formula	symmetry	case	method	remark	result	experiment
Cu2ZnSnS4	P-42c	Al substituting for Sn, 1 in 4	HSE	-	calculated widest gap near the Fermi level 1.447 eV; calculated gap between filled and empty levels 0.000 eV	-
ZnGaAlS4	I-4	-	mBJ	-	calculated widest gap near the Fermi level 4.209 eV; calculated gap between filled and empty levels 4.209 eV	-
Cu2HgSnTe4	I-42m	Na_Hg, 1 in 4	HSE	-	calculated widest gap near the Fermi level 0.445 eV; calculated gap between filled and empty levels 0.000 eV	-
MnBi2Te4	P-1	Ti_Bi (6-fold site), 1 in 8	r²SCAN0	not the ground state; doubtful: the cell isn't fully relaxed	calculated widest gap near the Fermi level 2.022 eV; calculated gap between filled and empty levels 2.022 eV; net spin moment of the cell 21 μB; largest spin moment on one atom 4.722 μB	undoped MnBi2Te4 (R-3m): band gap = 0.17 eV (single crystal, 30 K, infrared interband onset)
AlB2As3	P3m1	Si_As (next to 3 Al and 1 B), 1 in 27	PBE0	-	calculated widest gap near the Fermi level 0.626 eV; calculated gap between filled and empty levels 0.000 eV	-
CdZn5Te6	R3	Al substituting for Zn (site 3 of 3), 1 in 20	HSE	-	calculated widest gap near the Fermi level 1.945 eV; calculated gap between filled and empty levels 0.000 eV	-
Ga2SeTe2	Cm	Sb substituting for Te, 1 in 14	HSE	-	calculated widest gap near the Fermi level 1.608 eV; calculated gap between filled and empty levels 0.000 eV	undoped Ga2SeTe2 (defect zincblende, vacancies without long-range order, F-43m): band gap = 1.27 eV (optical transmission and reflectance)
Cd2Hg3Zn3S8	P-4	Al_Zn (site 1 of 2), 1 in 6	r²SCAN	-	calculated widest gap near the Fermi level 1.093 eV; calculated gap between filled and empty levels 0.000 eV	-
Ga7N2P3As2	P1	S substituting for N (site 2 of 2), 1 in 4	HSE	-	calculated widest gap near the Fermi level 0.788 eV; calculated gap between filled and empty levels 0.000 eV	-
In6P5As	P-4m2	Se_P (site 3 of 3), 1 in 10	SCAN	-	calculated widest gap near the Fermi level 0.528 eV; calculated gap between filled and empty levels 0.000 eV	-
Ga4Al3P7	Imm2	neutral Al vacancy (site 2 of 2), 28-atom cell	HSE	doubtful: the moment doesn't fit the electron count, so bands are partly filled on this k-mesh	calculated widest gap near the Fermi level 1.236 eV; calculated gap between filled and empty levels 0.000 eV; net spin moment of the cell 2 μB; largest spin moment on one atom 0.428 μB	-
2H-tin disulfide	P-3m1	As_S, 1 in 18	HSE06+D3(BJ)	-	calculated widest gap near the Fermi level 1.369 eV; calculated gap between filled and empty levels 0.000 eV	undoped SnS2 (CdI2 type, P-3m1): band gap = 2.21 eV (single crystal, 300 K, indirect, allowed transitions, optical absorption)
barium hafnium sulfide	R-3c	Sr_Ba, 1 in 6	GGA-PBEsol	-	calculated widest gap near the Fermi level 1.039 eV; calculated gap between filled and empty levels 1.039 eV	-
BaSrAl4O8	P-31m	neutral Al vacancy, 42-atom cell	DD-r²SCANH	doubtful	calculated widest gap near the Fermi level 2.976 eV	-
BeSe	P-3m1	S substituting for Se, 1 in 18	DD-r²SCANH	-	calculated widest gap near the Fermi level 4.543 eV; calculated gap between filled and empty levels 4.543 eV	undoped BeSe (F-43m): band gap = 4.2 eV
SrSnGeO5	C2/c	neutral O_i, 32-atom cell	DD-r²SCANH	-	calculated widest gap near the Fermi level 5.512 eV; calculated gap between filled and empty levels 5.512 eV	-